First-principles data

[PET-OMAD-S (machine-learned potential)] CdZn3W4Se16 (P2): lowest zone-center optical phonon frequency (negative if imaginary) = 28.98 cm^-1
[r2SCAN+rVV10] alpha-MoTe2, [1-100] axis strained uniaxially by -1.5%: lowest zone-center optical phonon frequency (negative if imaginary) = 23.57 cm^-1, average lattice thermal conductivity at 300 K = 18.87 W/(m K), basal-plane (⊥ c) lattice thermal conductivity at T = 300 K = 27.11 W/(m K), c-axis phonon thermal conductivity κph at T = 300 K = 2.402 W/(m K), directionally averaged lattice thermal conductivity at 300 K without isotope scattering = 20.20 W/(m K); vs measured: unstrained MoTe2 (P63/mmc): thermal conductivity 2.5 W/(m K) (single crystal, along c, 300 K, TDTR), thermal conductivity 19 W/(m K) (single crystal, in the basal plane, 300 K, beam-offset TDTR)
[PET-OMat-S (machine-learned potential)] LaCu3 (R-3m): lowest zone-center optical phonon frequency (negative if imaginary) = 70.42 cm^-1
[GGA-PBEsol] In3AlAs2Bi2 (P3m1): lowest zone-center optical phonon frequency (negative if imaginary) = 16.03 cm^-1
[HISS] InGaSbN (P4/nmm): lowest zone-center optical phonon frequency (negative if imaginary) = -72.01 cm^-1
[r2SCAN meta-GGA] γ′-TiNi3: lowest zone-center optical phonon frequency (negative if imaginary) = 204.6 cm^-1
[HISS] Zr5Zn (P-62m): lowest zone-center optical phonon frequency (negative if imaginary) = 59.59 cm^-1
[GGA-PBEsol] HfSiC2 (Pmc21): lowest zone-center optical phonon frequency (negative if imaginary) = 74.22 cm^-1
[GGA-PBEsol] ordered TiTe0.75Se0.25 (C2), in the Hf4Te3Se lattice: lowest zone-center optical phonon frequency (negative if imaginary) = 86.59 cm^-1
[r2SCAN+D3(BJ)] Ruddlesden–Popper Sr3Ti2O7 (I4/mmm), +2.25% shear strain between [100] and [001]: lowest zone-center optical phonon frequency (negative if imaginary) = 89.06 cm^-1, mean high-frequency relative permittivity = 4.908, directionally averaged long-wavelength refractive index = 2.215; vs measured: unstrained Sr3Ti2O7 (I4/mmm): electronic permittivity 4.7 (powder, infrared reflectivity fit)
[PET-MAD-S 1.6 (machine-learned potential)] monoclinic Cu2GeS3, [001] axis strained uniaxially by +0.8%: lowest zone-center optical phonon frequency (negative if imaginary) = 62.87 cm^-1
[PET-OMat-S (machine-learned potential)] In4Al2As3Sb3 (P3m1): lowest zone-center optical phonon frequency (negative if imaginary) = 24.08 cm^-1, average lattice thermal conductivity at 300 K = 5.872 W/(m K), basal-plane (⊥ c) lattice thermal conductivity at T = 300 K = 6.753 W/(m K), c-axis phonon thermal conductivity κph at T = 300 K = 4.111 W/(m K), directionally averaged lattice thermal conductivity at 300 K without isotope scattering = 5.884 W/(m K)
[GGA-PBEsol] ordered ScTe0.5Se1.5 (P1), (010) in-plane biaxial strain of -3%: lowest zone-center optical phonon frequency (negative if imaginary) = 48.18 cm^-1
[HSE06 hybrid DFT] GaAlB2P4 (Pm), (100) in-plane biaxial strain of -1.6%: lowest zone-center optical phonon frequency (negative if imaginary) = 87.83 cm^-1
[MACE-MPA-0 (machine-learned potential)] LaSiGe (P6/mmm): lowest zone-center optical phonon frequency (negative if imaginary) = 33.78 cm^-1
[PET-OMat-S (machine-learned potential)] ordered Hf1.5Ti0.5Pb (Fmm2): lowest zone-center optical phonon frequency (negative if imaginary) = -38.88 cm^-1
[GGA-PBEsol] La3Zn2Al (P4/mmm): lowest zone-center optical phonon frequency (negative if imaginary) = 66.41 cm^-1
[r2SCAN meta-GGA] Cd2MgZn3O6 (P1): lowest zone-center optical phonon frequency (negative if imaginary) = 66.31 cm^-1
[r2SCAN meta-GGA] NaSr2InI2Br4 (P1), at 1 GPa: lowest zone-center optical phonon frequency (negative if imaginary) = 28.04 cm^-1, mean high-frequency relative permittivity = 3.381, directionally averaged long-wavelength refractive index = 1.839
[PET-OMat-S (machine-learned potential)] CdRhF6 (R-3), in the HgRhF6 lattice: lowest zone-center optical phonon frequency (negative if imaginary) = 93.48 cm^-1
[r2SCAN meta-GGA] CsAuF6 (R-3), -3% biaxial strain in the (10-10) plane: lowest zone-center optical phonon frequency (negative if imaginary) = 63.42 cm^-1, mean high-frequency relative permittivity = 2.511, directionally averaged long-wavelength refractive index = 1.585
[EAM (force field)] NiCuAl2 (R3m) (remark: doubtful: it relaxed to a cell whose proportions differ from the given one's by over 8%): lowest zone-center optical phonon frequency (negative if imaginary) = 64.64 cm^-1
[DFT-LDA] YCuSe2 (R-3m): lowest zone-center optical phonon frequency (negative if imaginary) = 57.46 cm^-1
[GGA-PBEsol] CaMgAgY (F-43m), +3.6% uniaxial strain along [110], other dimensions held: lowest zone-center optical phonon frequency (negative if imaginary) = 53.02 cm^-1
[PET-OMat-S (machine-learned potential)] YPt2Al (P63/mmc): lowest zone-center optical phonon frequency (negative if imaginary) = 61.37 cm^-1
[r2SCAN meta-GGA] SrPd (R-3m): lowest zone-center optical phonon frequency (negative if imaginary) = 69.85 cm^-1
[GGA-PBEsol] LiAlSe2 (P-3m1): lowest zone-center optical phonon frequency (negative if imaginary) = 131.6 cm^-1, mean high-frequency relative permittivity = 7.405, average lattice thermal conductivity at 300 K = 3.825 W/(m K), basal-plane (⊥ c) lattice thermal conductivity at T = 300 K = 4.787 W/(m K), c-axis phonon thermal conductivity κph at T = 300 K = 1.901 W/(m K), directionally averaged lattice thermal conductivity at 300 K without isotope scattering = 3.904 W/(m K)
[GGA-PBEsol] MgTi4InN2 (P-6m2): lowest zone-center optical phonon frequency (negative if imaginary) = 79.90 cm^-1, ab-plane electron-phonon resistivity at 300 K = 48.07 μΩ cm, phonon contribution to the c-axis resistivity at 300 K = 90.62 μΩ cm, λe-ph = 0.311, electron mean free path (EMFP) at 300 K = 5.126 nm
[GGA-PBEsol] CaCdCu4O6 (Pmm2): lowest zone-center optical phonon frequency (negative if imaginary) = 76.71 cm^-1
[r2SCAN+rVV10] SnSe (P63mc): lowest zone-center optical phonon frequency (negative if imaginary) = 19.87 cm^-1
[GGA-PBEsol] HfNi2P2 (P-3m1): lowest zone-center optical phonon frequency (negative if imaginary) = 143.6 cm^-1, ab-plane electron-phonon resistivity at 300 K = 20.91 μΩ cm, phonon contribution to the c-axis resistivity at 300 K = 19.00 μΩ cm, λe-ph = 0.491, electron mean free path (EMFP) at 300 K = 4.559 nm
[GGA-PBEsol] Sr2NiCu (Amm2): lowest zone-center optical phonon frequency (negative if imaginary) = 91.99 cm^-1, λe-ph = 0.192, electron mean free path (EMFP) at 300 K = 11.95 nm